{"compound": "intermetallic CsBe4Bi3", "space_group": "P4/mmm", "method": "SevenNet-0 (machine-learned potential)", "volume [Å^3/atom]": 25.2}
{"compound": "Sc3LaAs4Se4", "space_group": "Pm", "method": "DFT (r2SCAN)", "volume [Å^3/atom]": 21.4}
{"compound": "NbZrCAs", "space_group": "P-3m1", "system": "(10-10) plane strained biaxially by -1.2%", "method": "DFT (r2SCAN)", "volume [Å^3/atom]": 15.1}
{"compound": "NiZn2Li3Na3O6", "space_group": "P31m", "method": "DFT (PBEsol)", "volume [Å^3/atom]": 10.8}
{"compound": "zincblende mercuric telluride", "system": "(110) plane strained biaxially by -3%", "measured": "unstrained HgTe (F-43m): volume 33.70 Å³/atom (diffraction)", "method": "PET-MAD-S 1.6 (machine-learned potential)", "volume [Å^3/atom]": 34.5}
{"compound": "intermetallic Fe4Ir", "space_group": "I4/m", "system": "(100) plane strained biaxially by -2.4%", "method": "DFT (PBEsol)", "volume [Å^3/atom]": 11.5}
{"compound": "VW", "space_group": "R-3m", "method": "DFT (PBEsol)", "volume [Å^3/atom]": 14.7}
{"compound": "intermetallic TiAuNiGa", "space_group": "F-43m", "method": "DFT (PBEsol)", "volume [Å^3/atom]": 14.4}
{"compound": "Ge4SiC", "space_group": "P3m1", "system": "(0001) plane strained biaxially by -2%", "method": "PET-MAD-S 1.6 (machine-learned potential)", "volume [Å^3/atom]": 17.8}
{"compound": "Sr2CdGeN", "space_group": "P21/m", "method": "DFT (r2SCAN)", "volume [Å^3/atom]": 25.0}
{"compound": "AgCNSe", "space_group": "Pnnm", "system": "(010) plane strained biaxially by +1.2%", "method": "DFT (r2SCAN)", "volume [Å^3/atom]": 22.7}
{"compound": "Pt5SnSb", "space_group": "P4/mmm", "system": "at 3 GPa", "method": "OFR2", "volume [Å^3/atom]": 17.2}
{"compound": "lead tin telluride PbSnTe2", "space_group": "P4/mmm", "method": "DFT (PBEsol)", "volume [Å^3/atom]": 32.3}
{"compound": "intermetallic InIrLi2", "space_group": "I4/mmm", "measured": "InIrLi2 (Fm-3m): volume 17.01 Å³/atom (diffraction)", "method": "PET-OMat-S (machine-learned potential)", "volume [Å^3/atom]": 15.7}
{"compound": "LaFeO3", "space_group": "P4/mbm", "measured": "LaFeO3 (Pnma): volume 12.14 Å³/atom (275 K, diffraction)", "method": "MACE-MPA-0 (machine-learned potential)", "volume [Å^3/atom]": 12.5}
{"compound": "strontium zirconium gold antimonide Sr2ZrAu3Sb4", "space_group": "P-4m2", "method": "AM05", "volume [Å^3/atom]": 25.5}